DFT results

Crystal; Symmetry; Case; experiment; Theory; Remark; Enthalpy of formation [eV/atom]
Cd3HgZn2Se6; Cm; -; -; r²SCAN; -; -0.68
L12 AlPt3; -; -; AlPt3 (P4/mbm): formation enthalpy -280 kJ/mol (quoted from the de Boer 1988 and Pretorius 1991 compilations); GGA-PBEsol; -; -0.70
SnSiO4; P2_1; -; -; r²SCAN; -; -2.22
strontium manganese rhodium oxide (Sr6Mn2Rh3O15); R32; -; -; PBE+U; -; -2.34
Dy6Fe16In6Al; Fm-3m; -; -; GGA-PBE; -; 0.02
Al3As2Sb; P3m1; -; -; GGA-PBE; -; -0.35
In2W2PC; Amm2; -; -; PBE+D3(BJ); -; 0.23
calcium cobalt oxide (Ca4Co2O7); Cmce; -; -; PBE+U; -; -2.49
ZnGa2S4 (zinc gallium sulfide); Aem2; -; -; GGA-PBE; -; -0.73
InGa2AlAs4; Pm; -; -; GGA-PBE; -; -0.34
intermetallic Mg7V; Fm-3m; -; -; MACE-MPA-0 (machine-learned potential); not the ground state; 0.17
BiSbSeTe2; C2/m; C2/m order with 56% unlike pairs; -; r2SCAN+rVV10; doubtful: it includes the strain energy of another functional's geometry; -0.26
magnesium zinc sulfide (MgZn2S3); Pmm2; -; -; GGA-PBEsol; doubtful: it includes the strain energy of another functional's geometry; -1.00
potassium lanthanum zirconium oxide (KLaZr2O6); Amm2; -; -; LDA; doubtful: it includes the strain energy of another functional's geometry; -3.59
HfGeSi2O8; Immm; -; -; AM05; doubtful: it includes the strain energy of another functional's geometry; -2.48
Ir4GeSi3; R3; -; -; LDA; doubtful: it includes the strain energy of another functional's geometry; -0.51